Simulation summary

Within PBEsol, orthorhombic Ca3SiO [Imma, no. 74] is found to have a volume per atom of 20.3 Å³ per atom. In experiments on Ca3SiO (Pnma), the volume is 20.98 Å³/atom (diffraction). Within r2SCAN, Ag4SiGeS6 [Cm] (at 6 GPa) is found to have a calculated energy gap of 1.36 eV. orthorhombic Co3Pd4Ni [Pmm2, no. 25] (-0.5% uniaxial strain along [010]) was studied in HSE06, where its magnetic moment equals 1.08 μ_B/atom. monoclinic K4ThO4 [C2/m, no. 12] was studied in HSE03, where its volume per atom equals 21.1 Å³ per atom. orthorhombic Cu3NiAl6 [Amm2, no. 38] was studied in PBEsol, where its electronic density of states near the Fermi level (within about 0.2 eV) equals 0.380 states/eV per atom. tetragonal Rh5Cu4 [I4/mmm, no. 139] (on the lattice of Rh5Pt4) was studied in r2SCAN, where its mean nearest-neighbour distance equals 2.733 Å and its average nearest-neighbor distance at the 12-coordinate Cu site equals 2.735 Å. Within r2SCAN, tetragonal Ba2Pd4AuP3 [P-4m2, no. 115] is found to have a ΔHf of -0.73 eV per atom. LiGaSnSe4 [Ama2] was studied in HSE06, where its ΔHf equals -0.69 eV per atom. Within r²SCAN+D3(BJ), NbPt2S4Se2 [C2/m] (at 4.5 GPa) is found to have an electronic density of states near the Fermi level (within about 0.2 eV) of 0.443 states/eV per atom. rhombohedral GeC [R3m, no. 160] was studied in r2SCAN, where its calculated energy gap equals 2.31 eV. Within PBEsol, V3Co7 [C2/m] (-1% biaxial strain in the (100) plane) is found to have a volume per atom of 10.5 Å³ per atom. orthorhombic PbS [Cmcm, no. 63] (at 6 GPa) was studied in r²SCAN+rVV10, where its median optical transition energy equals 3.478 eV. Within r2SCAN, trigonal Ca2MnI6 [P-31m, no. 162] (at 1 GPa) is found to have a maximum local spin moment of 4.484 Bohr magnetons. Within TPSS, rhombohedral PbCd4Te5 [R3m, no. 160] (remark: doubtful: it includes the strain energy of another functional's geometry) is found to have a ΔHf of -0.35 eV per atom. Within r2SCAN, rhombohedral InAl4P4As [R3m, no. 160] is found to have an orientationally averaged effective hole mass (harmonic average) of 0.371 m0. Within HSE06, Zr3SnN [Cmcm] (on the lattice of Ti3SnN) is found to have an electronic density of states near the Fermi level (within about 0.2 eV) of 0.367 states/eV per atom.